DFT results

AM05 predicts that trigonal Cd2PbSSe2 (#164) (+3.6% biaxial strain in the (0001) plane) has a volume of 24.3 Å³/atom.

LDA predicts that tetragonal silver aluminate (#123) has a volume of 11.6 Å³/atom. When AgAlO2 (P63/mmc) is measured, the volume is 11.09 Å³/atom (diffraction).

PET-OMAD-S (machine-learned potential) gives zinc blende ZnS (F-43m) a volume of 19.2 Å³/atom. As measured, ZnS (F-43m) has a volume of 20.51 Å³/atom (diffraction).

PBE gives orthorhombic SnWO5 (tin tungsten oxide) (#31) (-3% biaxial strain in the (001) plane) a volume of 14.2 Å³/atom.

LDA predicts that trigonal ScGa2N3 (scandium gallium nitride) (#156) has a volume of 12.1 Å³/atom.

PBEsol predicts that ReO3-type tungsten trioxide has a volume of 13.8 Å³/atom. Measurements on WO3 (P21/c) find a volume of 13.22 Å³/atom (diffraction).

PET-OMat-S+D3(BJ) (machine-learned potential) gives trigonal Ga2InN3 (gallium indium nitride) (#164) (+2% uniaxial strain along [11-20]) a volume of 10.7 Å³/atom.

PET-OMat-S (machine-learned potential) gives Hf3VO8 (P-4m2) (at 6 GPa) a volume of 10.5 Å³/atom.

PBEsol predicts that ε-titanium hydride (+1.6% biaxial strain in the (001) plane) has a volume of 7.0 Å³/atom. As measured, unstrained TiH2 (I4/mmm) has a volume of 7.25 Å³/atom (diffraction).

LDA predicts that monoclinic TaMo3N2 (tantalum molybdenum nitride) (#12) has a volume of 11.9 Å³/atom.

LDA gives L10 titanium aluminide a volume of 15.4 Å³/atom.

PBE gives orthorhombic W2GeSiO8 (#47) a volume of 10.4 Å³/atom.

PBEsol+U gives orthorhombic HfTi3O8 (hafnium titanium oxide) (#65) a volume of 11.1 Å³/atom.

PBEsol gives orthorhombic Cd2MgZnTe4 (cadmium magnesium zinc telluride) (#17) a volume of 32.3 Å³/atom.

MACE-MPA-0 (machine-learned potential) gives infinite-layer CuSrO2 (#123) a volume of 13.6 Å³/atom.

PBE predicts that trigonal In2CO (#156) has a volume of 17.0 Å³/atom.

PET-OMAD-S (machine-learned potential) predicts that tetragonal Pb3CdSnS5 (lead cadmium tin sulfide) (#107) has a volume of 24.3 Å³/atom.

PBE+D3(BJ) predicts that monoclinic BiVSe4 (bismuth vanadium selenide) (#11) (started as P21) has a volume of 29.6 Å³/atom.

PBEsol gives ScGaN2 (R-3m) a volume of 10.3 Å³/atom.

PBEsol gives monoclinic H2CdSiO4 (#6) a volume of 8.2 Å³/atom.

PBEsol predicts that tetragonal TiVCN (#123) (+2% uniaxial strain along [001]) has a volume of 9.2 Å³/atom.

PBEsol gives monoclinic Al2Ga2SbBi3 (#6) a volume of 26.5 Å³/atom.

vdW-DF-C09 gives rhombohedral PbSiAs2 (#160) a volume of 28.9 Å³/atom.

PET-MAD-S 1.6 (machine-learned potential) gives orthorhombic Ni2GeSi (#31) (+0.75% uniaxial strain along [001]) a volume of 12.6 Å³/atom.